First-principles data

We ran DD-r2SCANH on Ca2BN2(N3) (C2/m) and found that its calculated electronic band gap is 5.29 eV.
When mullite-type Bi2Ga4O9 is calculated with DFT-r2SCAN, the atomic volume is 13.1 Å³ per atom. As measured, it has a volume of 13.00 Å³/atom (diffraction).
We ran r2SCAN, of the electrons alone, at long wavelengths on LuPO4 (Cmcm) and found that its refractive index n is 1.713 and its n_max − n_min is 0.036. In the lab, LuPO4 (I41/amd) shows a refractive index of 1.675 (at 589 nm, in the basal plane).
When B2O3 (C2) is calculated with r2SCAN+rVV10, the enthalpy of formation is -2.54 eV/atom. Experiment gives B2O3 (α, hexagonal, P3121) a formation enthalpy of -302 kcal/mol, or -2.62 eV/atom (298 K).